formula  symmetry  system  functional  remark  average volume per atom [Å^3/atom]  measured
trigonal GeP2Pb  P3m1, trigonal  -2.4% equibiaxial strain in (0001)  r2SCAN+D3(BJ)  -  26.1  -
hexagonal AlBaPt  P-6m2, hexagonal  -  PET-MAD-S 1.6 (machine-learned potential)  -  27.2  -
tetragonal FeO2Sr  P4/mmm, tetragonal  magnetic ordering: ferromagnetic  WC  doubtful  13.0  FeO2Sr (P4/mmm): volume 13.84 Å³/atom (diffraction)
orthorhombic ordered Si0.5Ge0.5  Imm2, orthorhombic  -2.25% equibiaxial strain in (100)  PBE  -  21.3  -
tetragonal O5SnW  I4mm, tetragonal  -  SevenNet-0 (machine-learned potential)  -  19.4  -
trigonal CdMg2Te4Zn  P3m1, trigonal  P3m1 ordering, 30% unlike pairs  PBEsol  -  32.2  -
trigonal C5Si4Zr  P3m1, trigonal  -  PET-OMat-S (machine-learned potential)  -  11.6  -
tetragonal TlTe (thallium monotelluride)  I4/mcm, tetragonal  -1% equibiaxial strain in (100)  PBE  -  33.9  unstrained TlTe (I4/mcm): volume 32.37 Å³/atom (diffraction)
cubic CaFeLaO6Ti  F-43m, cubic  -  r2SCAN  -  11.8  -
orthorhombic MgO3Zn2  Imm2, orthorhombic  -  PBE  -  12.3  -
tetragonal NbP (niobium phosphide)  I41md, tetragonal  +1.5% equibiaxial strain in (100)  PBEsol  -  15.8  -
rhombohedral B3Ba3F3Mg2O9Zn  R3, rhombohedral  -  PBE  -  14.0  -
half-Heusler BiCoHf  -  -  PBEsol  -  19.0  -
monoclinic NbS2Se2Sn  P2/m, monoclinic  -2.4% equibiaxial strain in (100)  PBE+D3(BJ)  -  21.8  -
rhombohedral ordered ZnSe0.5Te0.5  R3m, rhombohedral  -  WC  -  25.8  -
tetragonal CrO6Te  P4cc, tetragonal  at 2.5 GPa  PBEsol  -  11.9  -